Simulation summary

Task: estimate the PET-OMat-S (machine-learned potential) result for monoclinic ordered Ge<sub>0.25</sub>Si<sub>0.75</sub>O<sub>2</sub> in C2.
Answer: shear modulus (Hill average) 34.33 GPa, Young's modulus (Hill average) 60.38 GPa, Poisson's ratio (Hill average) -0.120, longitudinal speed of sound in a polycrystal 4.910 km/s, transverse speed of sound in a polycrystal 3.654 km/s and elastic Debye temperature 470.9 K

Task: estimate the PBE result for cubic AsTe in Fm-3m (-0.5% biaxial strain in the (111) plane) (remark: doubtful).
Answer: density of states within about 0.2 eV of the Fermi level 0.572 states/eV per atom and mean Fermi velocity 14.29 10⁵ m/s

Task: estimate the PBE result for hexagonal Ga<sub>2</sub>Ti in P6/mmm.
Answer: volume 16.1 Å³/atom

Task: estimate the revTPSS result for orthorhombic Fe<sub>2</sub>NiPt in Pmmm (remark: doubtful: it includes the strain energy of another functional's geometry).
Answer: energy of formation -0.13 eV/atom

Task: estimate the PET-OMat-S (machine-learned potential) result for TiTaAl4 in F222.
Answer: lowest optical phonon at the zone centre (negative if imaginary) -52.76 cm⁻¹

Q: What does PBEsol give for tetragonal BaSn<sub>2</sub>Zn<sub>2</sub> in P4/nmm (remark: doubtful)?
A: The density of states within about 0.2 eV of the Fermi level is 0.280 states/eV per atom.

Task: estimate the PBE result for hexagonal ordered CaS<sub>0.5</sub>Se<sub>0.5</sub> in P-6m2.
Answer: shear modulus (Hill average) 13.04 GPa and Young's modulus (Hill average) 35.34 GPa

Q: What does PET-MAD-S 1.6+D3(BJ) (machine-learned potential) give for hexagonal ordered MoS<sub>0.5</sub>Se<sub>1.5</sub> in P-6m2 (-0.75% biaxial strain in the (0001) plane)?
A: The energy relative to the unstrained cell is 1.428 meV/atom and the mean in-plane stress, positive in tension is -1.557 GPa.

Q: What does WC give for rhombohedral CoNi<sub>4</sub>Si<sub>10</sub> in R-3m (-2.25% uniaxial strain along [0001])?
A: The density of states within about 0.4 eV of the Fermi level is 0.222 states/eV per atom.

Task: estimate the AM05 result for cubic GeMg<sub>2</sub>.
Answer: shear modulus (Hill average) 43.42 GPa, Young's modulus (Hill average) 102.1 GPa, elastic constant C11 111.1 GPa, elastic constant C12 23.01 GPa, elastic constant C44 43.03 GPa and Poisson's ratio (Hill average) 0.175
When GeMg2 (Fm-3m) is measured, the shear modulus is 46.9 GPa (single crystal, isotropic average of measured single-crystal elastic constants), the C11 is 118 GPa (single crystal, 298 K, adiabatic), the C12 is 23 GPa (single crystal, 298 K, adiabatic) and the C44 is 47 GPa (single crystal, 298 K, adiabatic).

Q: What does PBEsol give for tetragonal F<sub>6</sub>Li<sub>2</sub>Pt in P4<sub>2</sub>/mnm (remark: doubtful)?
A: The mean electron mass is 2.16 m_e.

Q: What does r2SCAN give for trigonal ordered Ga<sub>0.75</sub>Al<sub>0.25</sub>As in P3m1 (+1.2% uniaxial strain along [0001])?
A: The lattice constant a is 3.990 Å, the lattice constant c is 13.33 Å, the density is 4.841 g/cm³, the mean distance to the nearest neighbour is 2.455 Å, the shortest distance from Al to its first shell of neighbours is 2.452 Å and the longest distance from Al to its first shell of neighbours is 2.486 Å.